tellurium-I; LDA; mean atomic volume: 31.0 Å^3/atom; vs expt.: volume = 33.99 Å³/atom (diffraction)